Computed values

formula	space group	functional	average volume per atom [Å³/atom]	measured
LiGdNiSn	F-43m	r²SCAN	17.7	-
Ba4Si3Br2	P21/c	r2SCAN+rVV10	31.8	volume = 31.82 Å³/atom (diffraction)
rhombohedral Cu6AlO8Cl	R-3m	r²SCAN	11.1	-
NiRu3P2	Pmc21	r²SCAN	12.6	-
monoclinic YCu2O4	C2/c	r²SCAN	10.8	-
monoclinic CsAgNpBr5	C2/c	r2SCAN+U	39.9	-
trigonal Cr6CN2	P-31m	r²SCAN	10.4	-
orthorhombic CaHfCu10	Pmmm	r²SCAN	14.1	-
triclinic C7H7NO3	P-1	r2SCAN+rVV10	8.7	volume = 9.92 Å³/atom (150 K, diffraction)
tetragonal V2CrFe	P4/mmm	r²SCAN	12.7	-
NiInAtO6	P42nm	r2SCAN+U	12.2	-
Ca3Au2	R-3	r²SCAN	27.7	-